Computed values

Compound	Space group	Case	Theory	Remark	Result	measured
trigonal Hf2S4Se2Sn	P-3m1	+5.4% shear strain between [0001] and [1-100]	SCAN+rVV10	-	E_strain 1.369 meV atom⁻¹; shear stress 0.423 GPa	-
orthorhombic CsF4LiRb2	Imm2	-	HSE06	-	effective mass of electrons 0.51 m_e	-
monoclinic BaLa2O6Ti	C2/m	-	HSE06	-	volume 15.5 Å³ per atom	-
rhombohedral Ni3O6Pt	R3	-	PBEsol	-	volume 9.5 Å³ per atom	-
cubic AuCu4Sc	F-43m	-	HSE06	-	volume 14.1 Å³ per atom	-
monoclinic PS	C2/c	at 2 GPa	rVV10	-	volume 21.3 Å³ per atom	PS (C2/c) at ambient pressure: volume 23.57 Å³/atom (diffraction)
trigonal MgS3Zn2	P3m1	+0.5% biaxial strain in the (0001) plane	r²SCAN	-	strain component in the direction normal to (0001) -0.339 %	-
MgSn2	C2/m	-	r²SCAN	-	mean Mg-site bond distance (CN = 12) 3.242 Å	-
orthorhombic Ni4PbSc	Cmmm	-	optB86b-vdW	-	formation energy per atom -0.14 eV per atom	-
KScTe2	R-3m	-	r2SCAN+D3(BJ)-ATM	-	formation energy per atom -1.51 eV per atom	-
PdSe2	P21/c	at 3 GPa	PBEsol	-	lowest q = 0 optical phonon frequency ν_opt (minus sign if imaginary) 53.15 1/cm	-
Cs2AuAs	Cmcm	-	PBEsol	-	volume 35.0 Å³ per atom	-
orthorhombic NaSeTeTl	I212121	-	PBEsol	-	polycrystalline transverse sound velocity 0.954 km/s; θ_D from the mean sound velocity 98.32 K	-
rhombohedral CsPSn	R3m	-	MACE-MPA-0 (machine-learned potential)	-	compression modulus 27 GPa	-
trigonal As2CsK2Rb3	P3m1	at 2 GPa	PBEsol	doubtful: the gap is so narrow that the bands may be crossed or inverted	theoretical energy gap 0.13 eV	-
hexagonal Cd2La	P6/mmm	-	r²SCAN	-	density of states within about 0.4 eV of the Fermi energy 0.724 states/eV per atom	-
W2MoGeC4	P3m1	-	PBEsol	-	compression modulus 229 GPa	-
EuSi2	P6/mmm	-	r²SCAN	not the ground state	theoretical energy gap 0.00 eV	-
rhombohedral BiCd2O6Y	R3	-	HSE06	-	lattice parameter a 5.667 Å; cell parameter along the c axis 14.89 Å; crystal density 7.444 g/cc; mean nearest-neighbour (NN) spacing 2.133 Å	-
trigonal AsCuS	P-3m1	-2.4% biaxial strain in the (10-10) plane, other dimensions held	MACE-MPA-0 (machine-learned potential)	-	lowest q = 0 optical phonon frequency ν_opt (minus sign if imaginary) 40.20 1/cm	-
Na3LiTe2	P-4m2	-	MACE-MPA-0 (machine-learned potential)	-	G_VRH 11.51 GPa; Young's modulus (Voigt–Reuss–Hill average) 29.47 GPa; elastic constant C11 38.32 GPa; elastic constant C12 14.05 GPa; elastic constant C13 14.55 GPa; elastic constant C33 37.76 GPa	-
HgBr3	C2	-	r²SCAN	doubtful: it relaxed to a cell whose proportions differ from the given one's by over 8%; without LO-TO splitting	maximum zone-center phonon frequency (no LO-TO splitting) 180 1/cm	-
orthorhombic AlCdNO	Pmc21	on the lattice of ZnAlNO	r²SCAN	-	lowest q = 0 optical phonon frequency ν_opt (minus sign if imaginary) 73.83 1/cm; direction-averaged optical dielectric constant 4.470; mean long-wavelength refractive index 2.114	-
tetragonal BrClMgO2Sr2	I4mm	-	r²SCAN	-	formation energy per atom -2.85 eV per atom	-
orthorhombic Ag2CdS2Se2Si	Fmm2	-	DD-RSH-CAM+SOC	-	theoretical direct gap E_g,dir 2.091 eV	-
tetragonal CNiSr	P42/mmc	-	PBEsol+DMFT	-	long-time d-shell moment in the paramagnet (maximum over sites) 0.074 μ_B; max. instantaneous d moment 1.042 μ_B; quasiparticle mass renormalisation 1.167	-
ScAl4As5	I-4	-	PBEsol	-	θ_D from the mean sound velocity 297.9 K	-
cubic OZr4	Pm-3m	-	rev-vdW-DF2	-	formation energy per atom -1.21 eV per atom	-
hexagonal Hf3N	P6322	-	r²SCAN	-	lattice parameter a 5.563 Å; cell parameter along the c axis 5.186 Å; crystal density 13.13 g/cc; mean nearest-neighbour (NN) spacing 2.234 Å; avg. distance from Hf to its 2 NNs 2.234 Å	-
rhombohedral AcF6Ga	R-3m	-	PET-MAD-S 1.6+D3(BJ) (machine-learned potential)	-	volume 12.5 Å³ per atom	-
trigonal CInNbTa	P-3m1	-	HSE06	-	density of states within about 0.2 eV of the Fermi energy 0.336 states/eV per atom	-
orthorhombic AgGa2SnSr	Imm2	-	BLYP	-	density of states within about 0.2 eV of the Fermi energy 0.357 states/eV per atom	-